Calculated properties

AM05 predicts that PtSi (F-43m) has a volume of 19.4 Å³ per atom. As measured, PtSi (Pnma) has a volume of 14.79 Å³/atom (diffraction).